{"compound": "PdAs₂S₄", "space_group": "P3̄m1, No. 164", "method": "r2SCAN+rVV10", "enthalpy of formation [eV per atom]": -0.06}
{"compound": "Zr3MoN6", "space_group": "R3", "method": "r²SCAN", "enthalpy of formation [eV per atom]": -1.28}
{"compound": "Ti₂CoB₆", "space_group": "Pmma, No. 51", "method": "r²SCAN", "enthalpy of formation [eV per atom]": -0.71}
{"compound": "YMn2Co", "space_group": "Cmcm", "method": "r²SCAN", "enthalpy of formation [eV per atom]": -0.10}
{"compound": "HgO", "space_group": "F4̄3m, No. 216", "method": "r2SCAN+rVV10", "enthalpy of formation [eV per atom]": -0.25, "experiment": "HgO (Pnma): formation enthalpy = -90.79 kJ/mol, or -0.4705 eV/atom (298 K)"}
{"compound": "La₉Ni₅O₁₉", "space_group": "Fmm2, No. 42", "method": "r2SCAN+U", "enthalpy of formation [eV per atom]": -2.90}
{"compound": "InSnSiN₃", "space_group": "Pm, No. 6", "method": "r2SCAN+rVV10", "enthalpy of formation [eV per atom]": -0.44}
{"compound": "Y₂CoTi₂N₅", "space_group": "Cm, No. 8", "method": "r²SCAN", "enthalpy of formation [eV per atom]": -1.51}
{"compound": "Cu₂RuO₅", "space_group": "C2/c, No. 15", "method": "r²SCAN", "enthalpy of formation [eV per atom]": -0.78}
{"compound": "AlGeBO5", "space_group": "Pnnm", "method": "r²SCAN", "enthalpy of formation [eV per atom]": -2.46}
{"compound": "TaSi", "space_group": "Pnma, No. 62", "method": "r²SCAN", "enthalpy of formation [eV per atom]": -0.43}
{"compound": "Y5AsP3", "space_group": "Cmcm", "method": "HSE06", "enthalpy of formation [eV per atom]": -1.62}
{"compound": "Rh₄O₃", "space_group": "P4̄m2, No. 115", "method": "r²SCAN", "enthalpy of formation [eV per atom]": -0.56}
{"compound": "CaTiP₂O₆", "space_group": "P1, No. 1", "method": "r2SCAN+U", "enthalpy of formation [eV per atom]": -2.66}
{"compound": "SrW₅Ge₃", "space_group": "P3̄m1, No. 164", "method": "r²SCAN", "enthalpy of formation [eV per atom]": -0.07}
{"compound": "CaMgMnN2", "space_group": "P-3m1", "method": "HSE06", "enthalpy of formation [eV per atom]": -0.71}
{"compound": "C15 ScIr₂", "method": "r²SCAN", "enthalpy of formation [eV per atom]": -0.81, "experiment": "formation enthalpy = -198.9 kJ/mol, or -0.6872 eV/atom (powder, direct synthesis calorimetry)"}
{"compound": "CaLa₃Mn₂TiNbO₁₂", "space_group": "P1, No. 1", "method": "r2SCAN+U", "enthalpy of formation [eV per atom]": -3.29}
{"compound": "Ru₃B₄", "space_group": "R3̄m, No. 166", "method": "r²SCAN", "enthalpy of formation [eV per atom]": -0.33}
{"compound": "CdInMoO₄", "space_group": "Imma, No. 74", "method": "r2SCAN+U", "enthalpy of formation [eV per atom]": -1.78}
{"compound": "Na₂SnO₃", "space_group": "C2/c, No. 15", "method": "HSE06", "enthalpy of formation [eV per atom]": -1.75, "experiment": "Na2SnO3 (phase not stated): formation enthalpy = -276 kcal/mol (298 K)"}
{"compound": "MnCo₃Ga₈", "space_group": "P4/mmm, No. 123", "method": "r²SCAN", "enthalpy of formation [eV per atom]": -0.19}
{"compound": "Sr₂MnWO₆", "space_group": "P2₁/c, No. 14", "method": "r2SCAN+U", "enthalpy of formation [eV per atom]": -2.79}
{"compound": "Bi₂AlO₅", "space_group": "P1, No. 1", "method": "r2SCAN+rVV10", "enthalpy of formation [eV per atom]": -1.88}
{"compound": "KTiO₂", "space_group": "P4₁2₁2, No. 92", "method": "r2SCAN+rVV10", "enthalpy of formation [eV per atom]": -2.57}
{"compound": "NiCoSnO₅", "space_group": "P1̄, No. 2", "method": "r2SCAN+U+rVV10", "enthalpy of formation [eV per atom]": -1.36}
{"compound": "Cu₃VS₃", "space_group": "R3c, No. 161", "method": "r2SCAN+rVV10", "enthalpy of formation [eV per atom]": -0.57}
{"compound": "Dy₂MgS₄", "space_group": "I4̄2d, No. 122", "method": "r²SCAN", "enthalpy of formation [eV per atom]": -2.12}
{"compound": "NiCoMnMo₄B₇N₇Se₂S₆Cl₆", "space_group": "P3̄, No. 147", "method": "r2SCAN+rVV10", "enthalpy of formation [eV per atom]": -1.19}
{"compound": "B₂S₃", "space_group": "P1, No. 1", "method": "r²SCAN", "enthalpy of formation [eV per atom]": -0.47, "experiment": "B2S3 (phase not stated): formation enthalpy = -252.4 kJ/mol (298 K)"}
{"compound": "Ge2Bi5", "space_group": "P2/m", "method": "r2SCAN+rVV10", "enthalpy of formation [eV per atom]": 0.05}
{"compound": "ScSe₂", "space_group": "C2/m, No. 12", "method": "r²SCAN", "enthalpy of formation [eV per atom]": -1.58}